How well do first-principles methods describe Yb4Ni6Al23 (C2/m)?

Volume. In the lab it is 16.36 Å³/atom (diffraction). Calculations give 16.06 Å³/atom with r²SCAN.